Computed values

CdZn5O6 (space group R3) | PBEsol | lattice parameter a 5.717 angstrom | unit cell dimension c 15.89 angstrom | density 5.927 g cm⁻³ | average distance from each atom to its closest neighbor 1.988 angstrom | mean interatomic distance between zinc and its 4 nearest neighbouring atoms 1.981 angstrom
monoclinic AlMo<sub>2</sub>N<sub>4</sub>W (space group Cm) | PBE | lattice parameter a 12.33 angstrom | b-axis lattice constant 3.087 angstrom | unit cell dimension c 5.849 angstrom | density 7.604 g cm⁻³ | average distance from each atom to its closest neighbor 1.940 angstrom | conventional-cell β 115.8 degrees
FeNbSb half-Heusler, Ge<sub>Sb</sub> defect, 1 in every 8 substituted | r²SCAN | lattice parameter a 5.899 angstrom | ⟨d⟩ from the doped site to its 4 NNs 2.524 angstrom | change in average atomic volume -1.273 %
tetragonal O<sub>4</sub>TiZr (space group I4<sub>1</sub>md) | PBE | lattice parameter a 6.758 angstrom | unit cell dimension c 6.241 angstrom | density 4.733 g cm⁻³ | average distance from each atom to its closest neighbor 1.983 angstrom | mean interatomic distance between zirconium and its 6 nearest neighbouring atoms 2.102 angstrom [lab value: O4TiZr (orthorhombic, Pbcn): density = 5.15 g/cm³ (theoretical density from unit cell)]
HfO2 (space group Pca21), Zr substituting for Hf, 1 in 8 | r²SCAN | lattice parameter a 5.230 angstrom | b-axis lattice constant 5.017 angstrom | unit cell dimension c 5.045 angstrom | ⟨d⟩ from the doped site to its 7 NNs 2.161 angstrom | change in average atomic volume 0.479 %
A15 GeV<sub>3</sub>, Al<sub>Ge</sub> defect, 1 in every 8 substituted | PBEsol | lattice parameter a 4.712 angstrom | ⟨d⟩ from the doped site to its 12 NNs 2.651 angstrom | change in average atomic volume 0.383 %
HgZnTe2 (space group P3m1), As substituting for Te (next to 1 Hg and 3 Zn), 1 in 18 | PBEsol | lattice parameter a 4.392 angstrom | unit cell dimension c 7.328 angstrom | ⟨d⟩ from the doped site to its 4 NNs 2.457 angstrom | change in average atomic volume -1.938 %
orthorhombic GeHfO<sub>8</sub>Sn<sub>2</sub> (space group Cmm2), Sb<sub>Sn</sub> defect (site 1 of 2), 1 in every 4 substituted | PBE | lattice parameter a 6.738 angstrom | b-axis lattice constant 6.764 angstrom | unit cell dimension c 6.360 angstrom | ⟨d⟩ from the doped site to its 6 NNs 2.114 angstrom | change in average atomic volume 1.386 %
tetragonal MoO<sub>6</sub>Sr<sub>2</sub>Ti (space group I4/m) | PBEsol | lattice parameter a 5.543 angstrom | unit cell dimension c 7.843 angstrom
monoclinic Cd<sub>4</sub>SeTe<sub>7</sub>Zn<sub>4</sub> (space group Pm), Al<sub>Zn</sub> defect (site 2 of 4), Al doping level: 25% | PBE | lattice parameter a 10.66 angstrom | b-axis lattice constant 4.587 angstrom | unit cell dimension c 10.72 angstrom | ⟨d⟩ from the doped site to its 4 NNs 2.710 angstrom | change in average atomic volume 2.296 %
trigonal Ag<sub>2</sub>AlO<sub>4</sub>V (space group P-3m1) | PBE | lattice parameter a 2.937 angstrom | unit cell dimension c 12.69 angstrom
PdNiSi (space group Amm2) | PBEsol | lattice parameter a 3.191 angstrom | b-axis lattice constant 11.21 angstrom | unit cell dimension c 6.300 angstrom | density 8.543 g cm⁻³ | average distance from each atom to its closest neighbor 2.339 angstrom | min. internuclear distance 2.232 angstrom
In2SeS (space group P-6m2) | PBE+D3(BJ) | lattice parameter a 3.955 angstrom | unit cell dimension c 16.48 angstrom
TiTaSi2 (space group Immm), As substituting for Si, under +1% of biaxial strain in the (010) plane (on the ordered crystal's own axes), 1 in 16 | PBE | lattice parameter a 3.607 angstrom | b-axis lattice constant 4.551 angstrom | unit cell dimension c 7.595 angstrom | ⟨d⟩ from the doped site to its 12 NNs 2.900 angstrom | change in average atomic volume 1.061 %
monoclinic GaH<sub>3</sub>Zr (space group C2/c), N<sub>H</sub> defect (next to 2 Ga, 2 H and 1 Zr), 1 in every 18 substituted | PBEsol | lattice parameter a 3.458 angstrom | b-axis lattice constant 11.01 angstrom | unit cell dimension c 5.640 angstrom | ⟨d⟩ from the doped site to its 5 NNs 2.260 angstrom | change in average atomic volume 5.354 %
cubic BaPPt (space group P2<sub>1</sub>3) | r²SCAN | lattice parameter a 6.567 angstrom [lab value: a = 6.533 Å (cubic LaIrSi-type, 300 K, powder X-ray diffraction)]
cubic AuLi<sub>3</sub> (space group Fm-3m), Ni<sub>Au</sub> defect, 1 in every 8 substituted | PBE | lattice parameter a 6.289 angstrom | ⟨d⟩ from the doped site to its 8 NNs 2.661 angstrom | change in average atomic volume -1.422 %
monoclinic SSb<sub>4</sub>SeTe<sub>4</sub> (space group Pm) | PBE+D3(BJ) | lattice parameter a 7.219 angstrom | b-axis lattice constant 4.166 angstrom | unit cell dimension c 9.972 angstrom | density 6.320 g cm⁻³ | average distance from each atom to its closest neighbor 2.898 angstrom | conventional-cell β 103.8 degrees
monoclinic Cs<sub>2</sub>Se<sub>3</sub>Sn (space group C2/m) | r²SCAN | lattice parameter a 14.89 angstrom | b-axis lattice constant 7.582 angstrom | unit cell dimension c 10.68 angstrom | conventional-cell β 124.8 degrees [lab value: a = 14.634, b = 7.472 Å (crystal structure determination, on the paper's own axes)]
trigonal S<sub>3</sub>Se<sub>2</sub>Ta<sub>2</sub>Te<sub>3</sub>W<sub>2</sub> (space group P3m1) | rVV10 | lattice parameter a 3.454 angstrom | unit cell dimension c 26.55 angstrom
orthorhombic Ag<sub>3</sub>H<sub>4</sub>LiPd<sub>2</sub> (space group Amm2) | PBE | lattice parameter a 4.585 angstrom | b-axis lattice constant 4.586 angstrom | unit cell dimension c 10.86 angstrom | density 7.965 g cm⁻³ | average distance from each atom to its closest neighbor 1.836 angstrom | min. internuclear distance 1.689 angstrom
monoclinic AuCrO<sub>2</sub> (space group C2/m) | LDA | lattice parameter a 4.898 angstrom | b-axis lattice constant 2.937 angstrom | unit cell dimension c 6.372 angstrom
TaNbB2 (space group Amm2) | PBEsol | lattice parameter a 3.150 angstrom | b-axis lattice constant 3.270 angstrom | unit cell dimension c 8.668 angstrom
CuI (space group R3m), Zn substituting for Cu (site 4 of 4), 25% Zn | PBEsol | lattice parameter a 4.205 angstrom | unit cell dimension c 44.74 angstrom | ⟨d⟩ from the doped site to its 4 NNs 2.922 angstrom | change in average atomic volume 8.820 %
Hg3Te2Br2 (space group I213), S substituting for Te, 1 in 8 | PBEsol | lattice parameter a 9.578 angstrom | ⟨d⟩ from the doped site to its 3 NNs 2.435 angstrom | change in average atomic volume -1.246 %
rock salt ClK, S<sub>Cl</sub> defect, 1 in every 16 substituted | PBEsol | lattice parameter a 6.234 angstrom | ⟨d⟩ from the doped site to its 6 NNs 3.158 angstrom | change in average atomic volume 0.514 %
LiMg7 (space group P-6m2), Zn substituting for Mg (site 3 of 3), under +0.5% of biaxial strain in the (0001) plane, 1 in 21 | PBEsol | lattice parameter a 6.373 angstrom | unit cell dimension c 4.991 angstrom | ⟨d⟩ from the doped site to its 12 NNs 3.098 angstrom | change in average atomic volume -1.199 %
trigonal MoS<sub>3</sub>SeW (space group P3m1), P<sub>Se</sub> defect, 1 in every 4 substituted | PBE+D3(BJ) | lattice parameter a 3.185 angstrom | unit cell dimension c 12.07 angstrom | ⟨d⟩ from the doped site to its 3 NNs 2.407 angstrom | change in average atomic volume -1.450 %
orthorhombic CN<sub>3</sub>Nb<sub>4</sub> (space group Cmm2), H<sub>C</sub> defect, 1 in every 4 substituted | LDA | lattice parameter a 5.702 angstrom | b-axis lattice constant 5.853 angstrom | unit cell dimension c 5.075 angstrom | ⟨d⟩ from the doped site to its 6 NNs 2.233 angstrom | change in average atomic volume -0.167 %
trigonal Co<sub>8</sub>Mo<sub>2</sub>NbTa (space group P3m1) | PBEsol | lattice parameter a 4.654 angstrom | unit cell dimension c 7.613 angstrom
Sn2GeSeTe2 (space group P3m1) | PBE | lattice parameter a 4.339 angstrom | unit cell dimension c 11.00 angstrom
L10 NiFe (space group P4/mmm) | PBEsol | lattice parameter a 2.468 angstrom | unit cell dimension c 3.533 angstrom | density 8.836 g cm⁻³ | average distance from each atom to its closest neighbor 2.468 angstrom | min. internuclear distance 2.468 angstrom [lab value: a = 2.533, c = 3.582 Å (tetrataenite, X-ray diffraction); NiFe (tetrataenite, P4/mmm): density = 8.275 g/cm³ (calculated from cell)]